First-principles data

According to r2SCAN+U, Cs2MgMnCl6 [Fm-3m, cubic] has a calculated band gap of 4.47 eV. At the r2SCAN+rVV10 level, NaNO2 [Imm2] shows a calculated band gap of 2.81 eV. In experiments on it, the optical gap is 3.14 eV (293.15 K, optical absorption edge). According to HSE06 hybrid DFT, CsS2O3 [C2] has a calculated band gap of 5.16 eV. According to HSE06 hybrid DFT, Ba2BeTiO5 [Imm2, orthorhombic] has a calculated band gap of 3.25 eV. At the r2SCAN meta-GGA level, MoO3 [P31c] shows a calculated band gap of 2.75 eV. As measured, MoO3 (Pnma) has a band gap of 2.9 eV (direct). At the HSE06 hybrid DFT level, Ba2ScO3F [I4mm, tetragonal] shows a calculated band gap of 5.04 eV. According to HSE06 hybrid DFT, Rb2AgPdI5 [P4/mmm, tetragonal] has a calculated band gap of 0.61 eV. At the HSE06 hybrid DFT level, CsMgH3 [R-3m, rhombohedral] shows a calculated band gap of 3.67 eV. According to HSE06 hybrid DFT, Li2WO4 [I41/amd] has a calculated band gap of 5.69 eV. Experimentally, Li2WO4 (R-3) has an optical gap of 3.5 eV (indirect-transition Tauc fit, Kubelka-Munk Tauc plot). At the HSE06 hybrid DFT level, Hg3SnF6 [Pa-3, cubic] shows a calculated band gap of 2.95 eV. According to G0W0 with spin-orbit coupling, Pb(BF4)F [Cm, monoclinic] has a calculated band gap of 7.34 eV. According to HSE06 hybrid DFT, Pb2ZnTe3 [R3m, rhombohedral] has a calculated band gap of 1.24 eV. According to DD-r2SCANH with spin-orbit coupling, NaNbO2 [P6_3/mmc, hexagonal] has a calculated band gap of 2.43 eV. At the r2SCAN meta-GGA level, LaAg5 [F-43m] shows a calculated band gap of 0.00 eV. At the r2SCAN+D4 level, ThTe2I2 [C2/m, monoclinic] shows a calculated band gap of 1.10 eV. According to HSE06 hybrid DFT, LiCaSb [Pnma, orthorhombic] has a calculated band gap of 1.17 eV. According to HSE06 hybrid DFT, AgCa2YS4 [Cmmm] has a calculated band gap of 3.06 eV. At the HSE06+D3 level, BiSI [P3m1] shows a calculated band gap of 2.42 eV. As measured, BiSI (Pnma) has a band gap of 1.63 eV (band-edge photoluminescence peak at room temperature). At the an optimally tuned hybrid with spin-orbit coupling level, Hg3Ge3Si5O17 [P1, triclinic] shows a calculated band gap of 4.73 eV. At the r2SCAN meta-GGA level, BaLa3Bi4 [Pm-3m, cubic] shows a calculated band gap of 0.00 eV. According to PBE0, LiTaSiO5 [Cc, monoclinic] has a calculated band gap of 6.31 eV. At the HSE06 hybrid DFT level, defect chalcopyrite CdGa2S4 shows a calculated band gap of 3.30 eV. Experimentally, it has a band gap of 3.44 eV (single crystal, photoelectric measurements). According to HSE06 hybrid DFT, BiScKr2F6 [Fm-3m] has a calculated band gap of 7.14 eV. According to HSE06 hybrid DFT, SrSiH6 [R-3m, rhombohedral] has a calculated band gap of 2.97 eV. According to DD-r2SCANH with spin-orbit coupling, K2Zn(N3)4 [I-42m, tetragonal] has a calculated band gap of 7.38 eV. According to HSE06 hybrid DFT, PbLaO2Cl [I4mm, tetragonal] has a calculated band gap of 3.98 eV. At the HSE06 hybrid DFT level, LiMgAs [F-43m] shows a calculated band gap of 1.94 eV. According to HSE06 hybrid DFT, BaCuSbTe3 [Pmn2_1, orthorhombic] has a calculated band gap of 1.07 eV. According to r2SCAN meta-GGA, InTa(PO4)2 [P2_1/c, monoclinic] has a calculated band gap of 2.05 eV. According to r2SCAN meta-GGA, Li2Pd3H3 [I4/mmm, tetragonal] has a calculated band gap of 0.00 eV. According to HSE06 hybrid DFT, pseudo-orthorhombic CaAl2Si2O8 has a calculated band gap of 6.63 eV. At the DFT (PBEsol) level, K2Sn2O3 [R32] shows a calculated band gap of 1.05 eV.